Na2CoGeO4 (Pc): theory against experiment

Volume: calculated: r2SCAN+U 13.35 Å³/atom; DFT (PBE) 13.83 Å³/atom; r2SCAN meta-GGA 13.28 Å³/atom | measured: 13.38 Å³/atom (diffraction)